Calculated properties

GGA-PBE run on GaAlNP [P3m1], -1% biaxial strain in the (0001) plane finished: volume = 15 Å^3/atom
LAK run on hexagonal close-packed elemental cadmium finished: volume = 25 Å^3/atom; vs lab value: volume 21.59 Å³/atom (diffraction)
PET-OMat-S (machine-learned potential) run on NiAs-type manganese monoselenide, -1% strain applied along the [11̄00] axis finished: volume = 19 Å^3/atom; vs lab value: unstrained MnSe (P63mc): volume 24.70 Å³/atom (diffraction)
GGA-PBEsol run on ScNbC₂ [R3̄m], -3% biaxial strain parallel to (112̄0) finished: volume = 11 Å^3/atom
revPBE run on nickel sulphide [Fm3̄m] finished: volume = 13 Å^3/atom; vs lab value: NiS (R3m): volume 14.02 Å³/atom (diffraction)
CHGNet 0.3.0+D3(BJ) (machine-learned potential) run on PbSiP₂ [P3m1], P = 4 GPa (remark: doubtful: it relaxed to a cell whose proportions differ from the given one's by over 8%) finished: volume = 22 Å^3/atom
PET-OMat-S (machine-learned potential) run on TiCrC₂ [R3̄m], +1% biaxial strain parallel to (0001) finished: volume = 9 Å^3/atom
PBE+D3 run on hexagonal trilithium antimonide, P = 1.5 GPa finished: volume = 18 Å^3/atom; vs lab value: Li3Sb (P63/mmc) at ambient pressure: volume 19.88 Å³/atom (diffraction)
GGA-PBE run on SrCu₂PbSe₄ [Ama2] finished: volume = 26 Å^3/atom
GGA-PBEsol run on CaNi4O8 [R-3m] finished: volume = 12 Å^3/atom
GGA-PBEsol run on PbZnS₂ [Cm], +1.5% biaxial strain parallel to (010) finished: volume = 25 Å^3/atom
PET-OMAD-S (machine-learned potential) run on LaYSc₂O₆ [Cm], +0.75% strain applied along the [100] axis finished: volume = 13 Å^3/atom
rigid-ion Morse (force field) run on MgZnO₂ [P3m1], P3m1-type order, 50% pairs of dissimilar atoms finished: volume = 12 Å^3/atom
r²SCAN run on NiAg₁₁Sn₃Sb [Pm], -3% biaxial strain parallel to (100) finished: volume = 18 Å^3/atom
MS2 run on B2 AuZn finished: volume = 15 Å^3/atom; vs lab value: volume 16.23 Å³/atom (diffraction)
GGA-PBE run on GaAl2BSb4 [Pm] finished: volume = 27 Å^3/atom